DFT results

With GGA-PBEsol, we obtain for Cr₃Se₄ (C2/m, no. 12) (at the lattice parameters of Cr₃Te₄) a density of states within about 0.2 eV of the Fermi level of 0.356 states/eV per atom, a spin polarisation near the Fermi level of 100 % and a largest spin moment on one atom of 3.663 μB.
With vdW-DF-cx, we obtain for LuSnPBr (R3m, no. 160) a density of states within about 0.2 eV of the Fermi level of 0.599 states/eV per atom and a mean Fermi velocity of 2.402 10⁵ m/s.
Calculations on HfZrNb2Si4 (Pmmm) (at 3 GPa) with GGA-PBEsol yield a density of states within about 0.2 eV of the Fermi level of 0.499 states/eV per atom.
With GGA-PBE, we obtain for PbSi₇ (R3m, no. 160) a density of states within about 0.2 eV of the Fermi level of 0.144 states/eV per atom.
Calculations on L12 Fe3Ga (Pm-3m) (-2.4% uniaxial strain along [001], other dimensions held) with LAK yield a density of states within about 0.2 eV of the Fermi level of 0.434 states/eV per atom, a mean Fermi velocity of 4.178 10⁵ m/s, a spin polarisation near the Fermi level of -21.24 % and a largest spin moment on one atom of 2.659 μB. Measurements on unstrained Fe3Ga (Fm-3m) find an ordered moment of 1.7 μB (for Fe).
With GGA-PBEsol, we obtain for SrCuHfO4 (I4mm) a density of states within about 0.2 eV of the Fermi level of 0.094 states/eV per atom.
Calculations on a nanosheet of TaSe₂ with GGA-PBEsol yield a density of states within about 0.2 eV of the Fermi level of 0.595 states/eV per atom.
With r²SCAN, we obtain for karelianite (V₂O₃) (under biaxial strain of -1% in the (101̄0) plane) (remark: doubtful: the cells may be in different spin or electronic states, so their differences needn't come from the stated change) a density of states within about 0.2 eV of the Fermi level of 0.469 states/eV per atom, a spin polarisation near the Fermi level of 36.24 % and a largest spin moment on one atom of 1.206 μB. As measured, unstrained V2O3 (R-3c) has an ordered moment of 1.2 μB (for V).
Calculations on Co₃Ag (Pmmm, no. 47) with GGA-PBEsol yield a density of states within about 0.2 eV of the Fermi level of 1.120 states/eV per atom, a mean Fermi velocity of 2.695 10⁵ m/s, a spin polarisation near the Fermi level of -72.36 % and a largest spin moment on one atom of 1.680 μB.
Calculations on VMoAs₂ (P6̄m2, no. 187) with LDA yield a density of states within about 0.2 eV of the Fermi level of 1.033 states/eV per atom.
With LDA, we obtain for 1T-TiSe₂ a density of states within about 0.2 eV of the Fermi level of 0.329 states/eV per atom and a mean Fermi velocity of 4.248 10⁵ m/s.
Calculations on NbWSSe₃ (P3m1, no. 156) (under biaxial strain of -1% in the (0001) plane) with PBE+D3(BJ) yield a density of states within about 0.2 eV of the Fermi level of 0.469 states/eV per atom, an energy relative to the unstrained cell of 2.999 meV/atom and a mean in-plane stress, positive in tension of -2.301 GPa.
Calculations on TaNb₂CN₂ (Imm2, no. 44) (under biaxial strain of -3% in the (001) plane) with GGA-PBEsol yield a density of states within about 0.2 eV of the Fermi level of 0.305 states/eV per atom, an energy relative to the unstrained cell of 38.04 meV/atom and a mean in-plane stress, positive in tension of -19.61 GPa.
With r²SCAN, we obtain for hcp Pd (P6₃/mmc, no. 194) a density of states within about 0.2 eV of the Fermi level of 2.332 states/eV per atom and a mean Fermi velocity of 2.422 10⁵ m/s.
Calculations on face-centered cubic Sn with r²SCAN yield a density of states within about 0.2 eV of the Fermi level of 0.506 states/eV per atom, a mean Fermi velocity of 15.74 10⁵ m/s and an energy relative to the β-tin structure of 126.9 meV/atom.
With LDA, we obtain for TaVSe₅ (I4mm, no. 107) a density of states within about 0.2 eV of the Fermi level of 0.666 states/eV per atom.